Simulation summary

| Compound | Space group | Case | Theory | Remark | Result | experiment |
|---|---|---|---|---|---|---|
| cubic perovskite KPaO₃ | - | - | r2SCAN+rVV10 | - | magnetic moment 0.0 μB per atom | - |
| RbKTa₂O₆ | Fm-3m | - | r2SCAN | - | bulk elastic modulus 207 GPa | - |
| Zr3CuN | Cmcm | - | r2SCAN | - | formation energy of the most stable exchange antisite pair 3.57 eV | - |
| CrB-type tantalum monoboride | - | - | PBEsol | - | bulk elastic modulus 303 GPa | bulk modulus = 302 GPa (compression measurement) |
| Pb₁₅GdGeS₁₅ | I4mm | - | r2SCAN | the magnetic order is undecided | maximum magnetic moment on an individual atom 6.97 μ_B; net magnetization 0.10 T; absolute value of the spin polarization at E_F 6 %; ferromagnetic stabilization energy relative to the lowest competing magnetic order -1 meV per magnetic atom | - |
| CaNiIr | Imma | - | PBEsol | - | cell volume per atom 16 Å³/atom | - |
| Nb₁₇V₁₆Ge₁₅ | Cm | - | r2SCAN | - | magnetic moment 0.0 μB per atom | - |
| CuMg₂InTe₄ | I-42m | - | r2SCAN | - | bulk elastic modulus 42 GPa | - |
| Ba₁₁Sb₄Te₅ | Cc | - | r2SCAN+rVV10 | - | enthalpy of formation -1.7 eV atom⁻¹ | - |
| PbHgS2 | Fd-3m | - | r2SCAN+rVV10 | - | magnetic moment 0.0 μB per atom | - |
| Sc₅SbSe₅ | C2/m | - | r2SCAN | - | equilibrium crystal shape (ECS) elongation 1.03; ECS flatness 1.2; surface area fraction of the dominant form on the equilibrium crystal shape 38 %; weighted surface energy γ̄ (Wulff shape) 0.47 J m-2; formation energy at a particle size of 5 nm -1.662 eV atom⁻¹; sphericity of the Wulff shape 0.81 | - |
| InMo(PO₄)₃ | R-3 | - | r2SCAN | - | enthalpy of formation -2.2 eV atom⁻¹ | - |
| KTiO(OH)₃ (210) surface | P2₁3 | - | r2SCAN | - | surface formation energy 0.3 J m-2 | - |
| TaMoS₃ | P6₃22 | - | r2SCAN | - | elastic shear modulus 85 GPa; Young's modulus (Y) 207 GPa | - |
| NaTi9S16 | P-3m1 | - | r2SCAN | - | cell volume per atom 20 Å³/atom | - |
| Sb2Te3 | Pnma | - | HSE06+D3 | - | magnetic moment 0.0 μB per atom | - |
| Cs₃In₂B₄N₄ | P3m1 | - | r2SCAN+rVV10 | - | enthalpy of formation -0.9 eV atom⁻¹ | - |
| CrBO3 | Pnma | - | HSE06 | - | calculated minimum vertical gap between the valence and conduction bands 4.17 eV; crystal density 4.14 g/cc; energy relative to competing phases 46 meV per atom | - |
| CuGa5S8 | P-4 | - | r2SCAN | - | calculated minimum vertical gap between the valence and conduction bands 1.27 eV; calculated SOC-corrected band gap 1.21 eV | CuGa5S8 (amorphous): band gap = 2.0 eV (film, spray pyrolysis) |
| Sr₄Mg₂RuO₄ | I4/mmm | - | r2SCAN+rVV10 | - | calculated minimum vertical gap between the valence and conduction bands 0.27 eV; calculated SOC-corrected band gap 0.07 eV | - |
| Cu5PdGe5O14(CO4) | P1 | - | r2SCAN+U | - | bulk elastic modulus 69 GPa | - |
| Mo₅Al₁₃ | C2/m | interstitial hydrogen atom (Hᵢ) | r2SCAN | - | binding energy of an extra hydrogen atom to the host lattice 0.14 eV; relaxation volume of one H interstitial 2.5 Å³; total magnetic moment of the cell with one extra H atom relative to the pristine cell -0.77 μ_B | - |
| CsLiMg₃(BF₄)₈ | P-1 | - | r2SCAN | - | cell volume per atom 16 Å³/atom | - |
| Al2WO6 | P321 | interstitial F | r2SCAN, against HSE06's band edges | - | donor energy level below the bottom of the conduction band 1.64 eV; acceptor level position above E_v 2.39 eV; depth of the defect's deepest level from the nearer band edge 1.64 eV | - |